Simulation summary

HSE run on TlLuZrS6 (Pmmm) finished: calculated minimum direct band gap = 0.97 eV
HSE run on CsBe4As3 (P4/mmm) finished: calculated minimum direct band gap = 1.34 eV
r²SCAN run on potassium azide (KN3) (C2/m) finished: calculated minimum direct band gap = 4.47 eV
HSE06+D3 run on KSbS2 (Pc) finished: calculated minimum direct band gap = 2.17 eV, mass density = 3.57 g/cm3, energy relative to the most stable decomposition products = 58 meV per atom [measured: KSbS2 (C2/c): band gap = 1.67 eV (polycrystal, 300 K, database entry flagged as not calculated); KSbS2 (monoclinic, C2/c): density = 3.26 g/cm³ (X-ray density)]
HSE run on copper(I) bromide (CuBr) (P6_3/mmc) finished: calculated minimum direct band gap = 2.09 eV [measured: CuBr (zincblende, F-43m): band gap = 3.0 eV (direct, approximate)]
HSE run on Cs2RaSrI6 (P2_1/c) finished: calculated minimum direct band gap = 4.97 eV
r2SCAN+U run on palmierite-type strontium orthovanadate finished: calculated minimum direct band gap = 4.28 eV [measured: optical gap = 3.75 eV (powder, diffuse reflectance edge)]
r²SCAN run on Ca3Mn2As2F4 (I4/mmm) finished: calculated minimum direct band gap = 1.20 eV